DFT results

PET-OMat-S (machine-learned potential) gives WMoO6 (P4/mmm, no. 123) a volume of 14.1 A^3/atom.
GGA-PBE predicts that Pt2Ni2GeSi3 (P4mm, no. 99) (-1% (001) biaxial strain) has an out-of-plane strain normal to (001) of 0.787 %.
DFT-LDA predicts that As (Pm-3m) has a volume of 19.2 A^3/atom. In experiments on As (R-3m), the volume is 21.30 Å³/atom (4 K, diffraction).
PET-OMat-S (machine-learned potential) gives L12 Fe3Ga (+3% strain applied along the [001] axis) a strain energy Es of 2.433 meV per atom and an axial stress under uniaxial loading (tensile positive) of 2.291 GPa.
PET-OMAD-S+D3(BJ) (machine-learned potential) predicts that CdSnS2 (R3m, no. 160) (remark: without LO-TO splitting) has a highest optical phonon frequency at Γ of 306 cm-1.
PET-OMat-S (machine-learned potential) predicts that MgCu2SnTe4 (I-4, no. 82) has a formation energy of -0.32 eV atom⁻¹.
DFT-LDA predicts that HfSSe (P3m1, no. 156) ([1-100], [11-20] shear strain component = +4.5%) (remark: without LO-TO splitting) has a highest optical phonon frequency at Γ of 312 cm-1.
GGA-PBEsol predicts that PdNiGe2 (Pmn21) (remark: without LO-TO splitting) has a highest optical phonon frequency at Γ of 269 cm-1.
GGA-PBEsol predicts that NiAs-type MoN (P63/mmc, no. 194) has a cell parameter a of 2.833 Å, a c-axis length of 5.639 Å, a density ρ of 9.317 g cm⁻³ and a ⟨dNN⟩ of 2.159 Å. In the lab, MoN (hexagonal) shows a density of 9.2 g/cm³ (298 K).
rVV10 predicts that WZrS2Te2 (P-6m2) has an elastic modulus C33 of 54.12 GPa and an elastic modulus C44 of 12.37 GPa.
GGA-PBEsol predicts that GaAlSb2 (P-4m2) has a bulk modulus K of 53 GPa.
r2SCAN meta-GGA gives CdAl4O7 (C2/c, no. 15) (+1.2% strain applied along the [100] axis) (remark: doubtful) a directionally averaged hole effective mass (harmonic mean) of 1.598 mₑ.
SevenNet-l3i5 (machine-learned potential) gives BaTiS3 (Amm2, no. 38) a volume of 22.7 A^3/atom. In experiments on BaTiS3 (P63/mmc), the volume is 22.92 Å³/atom (diffraction).
DFT-LDA gives GeBi4Te7 (P-3m1, no. 164) ([11-20], [1-100] shear strain component = +4.5%) (remark: doubtful: the gap is so narrow that the bands may be inverted) an average electron effective mass of 0.11 mₑ. In the lab, GeBi4Te7 (P-3m1) shows an electron mass of 0.27 m_e (298 K, conductivity mass, strongly degenerate n-type, plasma-edge reflectivity).
DFT-LDA predicts that Ta2WMoSe8 (P3m1, no. 156) (ε_biax = +3% in the (0001) plane, all other strains zero) (remark: doubtful) has a density of states within about 0.4 eV of the Fermi energy of 0.361 states/eV per atom.
PBE+D3(BJ) predicts that gamma-InSe (R3m, no. 160) has a cell parameter a of 4.037 Å, a c-axis length of 24.90 Å, a density ρ of 5.492 g cm⁻³, a ⟨dNN⟩ of 2.661 Å, a smallest first-neighbour distance of indium of 2.660 Å and a maximum first-shell In–neighbour separation r_max of 2.793 Å. Experiment gives it a = 4 Å (rhombohedral, X-ray diffraction) and a density of 5.59 g/cm³ (rhombohedral).
rVV10 gives Al2NP (P-3m1, no. 164) (remark: without LO-TO splitting) a highest optical phonon frequency at Γ of 798 cm-1.
GGA-PBE gives ScAlN2 (R-3m, no. 166) (remark: without LO-TO splitting) a highest optical phonon frequency at Γ of 668 cm-1.
MACE-MPA-0 (machine-learned potential) gives BiMn2VO7 (Cm, no. 8) (ε_biax = +2% in the (001) plane, all other strains zero) a strain energy Es of 7.708 meV per atom and a mean biaxial stress (tension positive) of 4.574 GPa.
PET-OMAD-S (machine-learned potential) gives Sn3N4 (I-43d) a volume of 14.7 A^3/atom.
PET-OMat-S (machine-learned potential) predicts that YH3 (Pm-3m, no. 221) has a volume of 19.3 A^3/atom. In the lab, YH3 (P-3c1) shows a volume of 9.57 Å³/atom (diffraction).
revPBE predicts that PdSe2 (P63/mmc, no. 194) (at 3 GPa) (remark: doubtful: it includes the strain energy of another functional's geometry) has an enthalpy difference with respect to the octahedral 1T structure of 258.4 meV per atom.
GFN1-xTB (tight binding) gives PbSi7C8 (P3m1) (at 10 GPa) a volume of 11.4 A^3/atom.
DFT-LDA gives Hg2GeSe4 (I-4) (+1% biaxial strain in the (100) plane) a calculated min. direct gap of 0.322 eV. When unstrained Hg2GeSe4 (I-4) is measured, the band gap is 1.17 eV (powder, UV-vis diffuse reflectance).